With PET-OMat-S (machine-learned potential), we obtain for Nb3TaN4 (P-6m2) (remark: without LO-TO splitting) a top zone-centre optical mode of 639 1/cm.
Calculations on CdHgS2 (P3m1) with Stillinger-Weber (force field) yield a volume of 25.0 Å^3/atom.
With PBE+D3, we obtain for AlCaSiH (P3m1, no. 156) a computed minimum direct band gap of 1.333 eV.
Calculations on TiVC2 (P-4m2) (on the lattice of TiSiC2) with PBEsol yield a density of electronic states g(E) within roughly 0.2 eV on either side of the Fermi level of 0.469 states/eV per atom and an average Fermi velocity of 3.907 10⁵ m/s.
With PBEsol, we obtain for rock-salt MgO (under uniaxial strain of +0.8% in the [001] direction) a direction-averaged hole mass m_h (harmonic mean) of 0.838 m_0, an E(ε) − E(0) of 0.416 meV atom⁻¹ and a uniaxial normal stress (compression negative) of 1.953 GPa.
With rigid-ion Morse (force field), we obtain for delafossite CuScO2 (R-3m, no. 166) a volume of 12.7 Å^3/atom. Experiment gives it a volume of 12.75 Å³/atom (diffraction).
Calculations on WCSi (I4mm, no. 107) with PBEsol yield a density of electronic states g(E) within roughly 0.2 eV on either side of the Fermi level of 0.429 states/eV per atom, an average Fermi velocity of 5.229 10⁵ m/s, a Drude plasma energy ħω_p averaged over directions of 5.581 eV, a ħω_p,ab of 5.400 eV, a Drude plasma frequency for light polarized along c of 5.928 eV and a ⟨ρλ⟩ (orientational average) of 9.710 10⁻¹⁶ Ω m².
With PBEsol, we obtain for HfMoN2 (P-6m2) an incompressibility of 310 GPa.
With HSE06@PBE, we obtain for wurtzite ZnO (P6_3mc, no. 186) (-2.25% (0001) biaxial strain, out-of-plane dimension fixed) a computed E_gap of 2.66 eV. Experiment gives unstrained ZnO (wurtzite, P63mc) a band gap of 3.38 eV.
With PET-MAD-S 1.6 (machine-learned potential), we obtain for AlGa2N3 (I-4m2, no. 119) (-0.5% isotropic strain within the (001) plane) a volume of 11.0 Å^3/atom.
Calculations on B2 RuAl (Pm-3m) with PBE yield a volume of 13.5 Å^3/atom. As measured, it has a volume of 13.39 Å³/atom (diffraction).
Calculations on AgAlTe2 (I-42d) with PBEsol yield a θ_D^el of 194.2 K.
With r2SCAN, we obtain for CrB-type NiB (+3% isotropic strain within the (001) plane) (remark: without LO-TO splitting) a top zone-centre optical mode of 802 1/cm.
With r2SCAN, we obtain for ordered Hf0.75Zr0.25N (P-6m2, no. 187) a computed E_gap of 0.00 eV.
Calculations on Ge3Si (P-4m2) with HSEsol yield a computed E_gap of 0.87 eV.
With PBE, we obtain for cubic InP (F-43m, no. 216) a direction-averaged hole mass m_h (harmonic mean) of 0.127 m_0. Measurements on InP (F-43m) find a hole mass of 0.56 m_e (300 K).